Computed values

Calculations on cubic Ba2CrMnO6 (barium chromium manganese oxide) in Fm-3m with r2SCAN yield a largest single-site spin moment (m_max) of 2.690 μ_B.
With r2SCAN, we obtain for monoclinic Ag2CoVO4 (silver cobalt vanadium oxide) in P2/c a largest single-site spin moment (m_max) of 2.630 μ_B.
With PBE, we obtain for Mn21In2B6 in Fm-3m a largest single-site spin moment (m_max) of 2.200 μ_B.
Calculations on MnNiO2 in P2/m with LAK yield a largest single-site spin moment (m_max) of 4.455 μ_B.
With HSEsol, we obtain for cubic VO2 (vanadium oxide) in Fm-3m a largest single-site spin moment (m_max) of 1.054 μ_B.
Calculations on rhombohedral CdMnS2 (cadmium manganese sulfide) in R3m with PBEsol (remark: not the ground state) yield a largest single-site spin moment (m_max) of 4.079 μ_B and a total-energy difference E − E_Cm of 14.16 meV/atom.
Calculations on orthorhombic Sr2CaV2O6 (strontium calcium vanadium oxide) in Imm2 with r2SCAN yield a largest single-site spin moment (m_max) of 1.810 μ_B.
With r2SCAN, we obtain for double perovskite La2CrFeO6 in R-3 a largest single-site spin moment (m_max) of 4.015 μ_B.
Calculations on cubic Ti2Ni21B6 (titanium nickel boride) in Fm-3m with PBE yield a largest single-site spin moment (m_max) of 0.000 μ_B.
Calculations on tetragonal TaTiO4 (tantalum titanium oxide) in P-42_1m with LDA yield a largest single-site spin moment (m_max) of 0.232 μ_B.
Calculations on rhombohedral GaFeO3 (gallium iron oxide) in R3c (on the lattice of InFeO3) with PBEsol yield a largest single-site spin moment (m_max) of 4.010 μ_B. Experimentally, unstrained GaFeO3 (Pna21) has an ordered moment of 4.5 μB (for Fe, Fe2 site).
Calculations on orthorhombic KCr3Si2O9 in Cmcm with PBE+U yield a largest single-site spin moment (m_max) of 2.900 μ_B.
With PBE, we obtain for rhombohedral Cu2TiSnO6 (copper titanium tin oxide) in R3 a largest single-site spin moment (m_max) of 0.649 μ_B.
Calculations on monoclinic KCr3O8 (potassium chromium oxide) in C2/m (spins alternating (010) planes) with LDA+U yield a largest single-site spin moment (m_max) of 2.014 μ_B.
Calculations on tetragonal GdCo4B4 (gadolinium cobalt boride) in P4_2/nmc with PBE+U yield a largest single-site spin moment (m_max) of 6.870 μ_B.
With PBE, we obtain for cubic Li2Ni3C (lithium nickel carbide) in P4_332 a largest single-site spin moment (m_max) of 0.000 μ_B.
With r2SCAN, we obtain for orthorhombic Sr2MnAlO5 (strontium manganese aluminum oxide) in Ima2 a largest single-site spin moment (m_max) of 3.660 μ_B.
With PBE+D3(BJ), we obtain for monoclinic NiPS3 in C2/m (+1% biaxial strain in the (001) plane) a largest single-site spin moment (m_max) of 1.090 μ_B, an energy difference ΔE with respect to the unstrained lattice of 1.792 meV/atom and an average in-plane stress (tensile positive) of 1.765 GPa. In the lab, unstrained NiPS3 (monoclinic layered honeycomb, C2/m) shows an ordered moment of 1.05 μB (for Ni, quoted from earlier experiment).
With PBE+U, we obtain for trigonal SrGe2V2O8 in P-3c1 a largest single-site spin moment (m_max) of 1.880 μ_B.
Calculations on monoclinic NaMn6TlO12 (sodium manganese thallium oxide) in P2 with r2SCAN yield a largest single-site spin moment (m_max) of 3.750 μ_B.
With r2SCANh, we obtain for CaMnF4 in I4/mcm a largest single-site spin moment (m_max) of 4.246 μ_B.
Calculations on orthorhombic HCrO2 in Pnma with r2SCAN+rVV10 yield a largest single-site spin moment (m_max) of 2.911 μ_B.
Calculations on tetragonal Ba2CrO3F in P4/nmm with r2SCAN yield a largest single-site spin moment (m_max) of 2.820 μ_B.
With PW91, we obtain for orthorhombic CdMnTe2 (cadmium manganese telluride) in Pmmm a largest single-site spin moment (m_max) of 4.363 μ_B.